Fr₂KAgF₆ in Fm3̄m, No. 225, neutral F interstitial, 30-atom simulation cell by hybrid DFT (HSE06) (remark: doubtful: the cells may differ in a second way, such as a distortion that only some of them made, so their differences needn't come from the stated change) => density of states within about 0.4 eV of the Fermi level 0.391 states/eV per atom
PuBi in Fm3̄m, No. 225 by DFT (r2SCAN) => density of states within about 0.4 eV of the Fermi level 1.820 states/eV per atom, spin polarisation near the Fermi level 92.25 %, largest spin moment on one atom 5.127 μB; vs experiment: ordered moment = 0.5 μB (for Pu)
HfTi₄Mo₃Si₈ in Pmm2, No. 25, In substitutional on Si (site 2 of 4), 1 in every 16 substituted by MS1 => density of states within about 0.4 eV of the Fermi level 0.536 states/eV per atom
MgTi₄InC₂ in P6̄m2, No. 187 by DFT (PBEsol) => density of states within about 0.4 eV of the Fermi level 0.595 states/eV per atom